crystal, space group, system, theory, theoretical VBM–CBM gap [eV], observed
K2NiF4-type Ca2GeO4, -, -, PBEsol, 3.2, -
Mn4Ru8SbAs3, "Pm-3m, No. 221", uniaxial strain ∥ [001]: -0.75%, BEEF-vdW, 0.0, -
Fr3KBrCl3, "Amm2, No. 38", -, HSE06, 5.2, -
chalcopyrite CuAlS2, "I-42d, No. 122", under biaxial strain of +2% in the (110) plane, HSE06, 3.1, "unstrained CuAlS2 (chalcopyrite, I-42d): band gap = 3.49 eV (300 K, direct, electroreflectance)"
KSrSb, "P63/mmc, No. 194", -, LDA, 0.4, -
TaNbAs2, Imm2, -, PBEsol+DMFT, 0.0, -
InB2P3, P63/m, -, r2SCAN, 0.0, -
alpha-PbO2-type SnO2, Pbcn, -2.4% uniaxial strain along [001], HSEsol, 3.2, "SnO2 (Pbcn): band gap = 3.74 eV (film, optical transmission)"
CsInMo2O8, "P-3m1, No. 164", -, HSE06, 5.9, -
Li3Ag2Cu, "Amm2, No. 38", -, mBEEF, 0.0, -
MoZrNbN2, R3m, -, PBEsol, 0.0, -
CsAgAu2Se2, "C2/m, No. 12", -, LAK, 2.0, -